Calculated properties

Mg substituting for Zn in CdZnS2 in P3m1 (1 in 9) was studied in r²SCAN, where its lattice parameter a equals 3.980 Å, its c-axis length equals 6.586 Å, its avg. dopant–NN distance (4 neighbors) equals 2.467 Å and its volume change per atom equals 0.773 %.
Within MACE-MPA-0 (machine-learned potential), VNb2WO8 in Pmmm (remark: doubtful: it relaxed to a cell whose proportions differ from the given one's by over 8%) is found to have a bulk modulus B of 158 GPa.
A sheet of Ti2Te3S was studied in PBEsol, where its vacuum work function equals 4.99 eV.
The (100) surface of Li4Mg in C2/m (20.5 Å film) was studied in WC, where its density of electronic states g(E) within roughly 0.2 eV on either side of the Fermi level equals 0.536 states/eV per atom.
The neutral point defect V_Rb in rubidium nickel trichloride in P63/mmc (30-atom cell) was studied in rev-vdW-DF2+U, where its total magnetization of the cell equals 11 Bohr magnetons and its largest atomic spin magnetic moment equals 1.662 Bohr magnetons.
Within PBE, Ge3Si3N8 in Cc is found to have a shear modulus (VRH average) of 107.9 GPa and an isotropic Young's modulus in the Voigt–Reuss–Hill (VRH) scheme of 272.3 GPa.
A (001) film of titanium(IV) oxide (about 9 Å thick) was studied in PW91, where its E_vac − E_VBM equals 6.67 eV.
Within PBE, wurtzite aluminum monophosphide in P63mc is found to have a lattice parameter a of 3.888 Å, a c-axis length of 6.382 Å, a crystal density of 2.304 g/cc, an avg. NN distance rNN of 2.382 Å and a shortest interatomic distance of 2.382 Å. In experiments on AlP (cubic, F-43m), the density is 2.4 g/cm³ (300 K).
Within PBEsol, the (11-20) surface of MgInAlO4 in R3m (6.6 Å film) is found to have an E_vac − E_VBM of 5.91 eV.
Within WC, the (11-20) surface of ScAlN2 in P3m1 (5.0 Å film) is found to have an E_vac − E_VBM of 4.13 eV.
Na5Cl3Br2(100) surface in C2/m (9.1 Å film) was studied in PBE (remark: doubtful: it includes the strain energy of another functional's geometry), where its γ_surf equals 0.21 J m⁻².
InGaAs2 in P3m1 was studied in r²SCAN, where its calculated bandgap equals 0.17 eV. As measured, Ga0.5In0.5As (alloy) has a band gap of 0.8 eV (polycrystal, 100 K, direct, n = 5e16 to 2.5e18 cm-3, photoconductivity).
Within r²SCAN, SnGe2N4(010) surface in P21/m (8.0 Å film) is found to have an E_vac − E_VBM of 5.98 eV.
Within MACE-MPA-0+D3(BJ) (machine-learned potential), SnTiSr2O6 in P4/mmm is found to have a volume per atom of 12.8 Å³/atom.
Within r²SCAN, CSi4(010) surface in C2/m (5.2 Å film) is found to have a γ_surf of 1.34 J m⁻².
InLi(110) surface in Pm-3m (18.9 Å film) was studied in optB86b-vdW, where its vacuum work function equals 3.65 eV.
Within PBE+D3(BJ), a sheet of HfTiSSe3 in Pm (2 layers) is found to have an avg. NN distance rNN of 2.528 Å, a height difference Δz between the highest and lowest atoms of 9.211 Å and a mean layer spacing of 5.955 Å.
Within WC, the (010) surface of HfTiO4 in P21/m (3.6 Å film) is found to have a conduction band minimum below the vacuum level of 4.08 eV.
Within PW91, cubic zirconium(III) nitride is found to have a volume per atom of 12.1 Å³/atom. When it is measured, the volume is 11.99 Å³/atom (diffraction).
Within SevenNet-0 (machine-learned potential), the point defect Pb_Sn (site 2 of 3) in SnSiC2 in P3m1 (1 in 9) is found to have a substitution energy of 2.03 eV.
Co2SrAs2(101) surface in I4/mmm (11.3 Å film) was studied in PET-OMat-S (machine-learned potential), where its γ_surf equals 0.84 J m⁻².
Within PBEsol, the (010) surface of HfTaNbC3 in Imm2 (9.0 Å film) is found to have a γ_surf of 1.75 J m⁻².
Within PBEsol, CrCdTe2 in R3m is found to have a ΔHf of 0.00 eV per atom.
Within PBEsol, AlFeCo2 in Fm-3m (remark: doubtful: the average over energy may be far from the value at the Fermi level itself, and can even change the other way) is found to have a density of electronic states g(E) within roughly 0.4 eV on either side of the Fermi level of 0.426 states/eV per atom and a spin polarization near EF of -1.73 %.
Mo2BiAgO8 in I-4 was studied in PBE, where its crystal density equals 6.332 g/cc, its avg. NN distance rNN equals 1.912 Å, its lattice parameter a equals 5.343 Å, its c-axis length equals 11.70 Å and its average distance from Mo to its 4 nearest neighbors equals 1.791 Å.
Nb3B2 in P4/mbm was studied in PET-OMat-S (machine-learned potential), where its ΔHf equals -0.63 eV per atom.
Within r²SCAN, the point defect Hf_Zr in C15 V2Zr (1 in 8) is found to have a density of electronic states g(E) within roughly 0.4 eV on either side of the Fermi level of 1.901 states/eV per atom.
Within LAK, the (001) facet of tetrarooseveltite (bismuth orthoarsenate) (11.6 Å film) is found to have a conduction band minimum below the vacuum level of 4.34 eV.
Al4GaPSb4(11-20) surface in R3m (8.5 Å film) was studied in PBE, where its conduction band minimum below the vacuum level equals 3.98 eV.
Within PET-MAD-S 1.6+D3(BJ) (machine-learned potential), Sc3Al2InN6 in Cm is found to have a bulk modulus B of 189 GPa.
Within PBE, a sheet of WSSe in Imm2 (2 layers) is found to have a calculated smallest valence-to-conduction band gap at the same k-point of 1.501 eV. In the lab, WSSe (alloy, P63/mmc) shows an optical gap of 1.77 eV (1 layer, micro-photoluminescence peak).
Within PBE+D3, the (100) surface of monoclinic GaAlO3 in C2/m (17.5 Å film) is found to have an E_vac − E_VBM of 6.87 eV.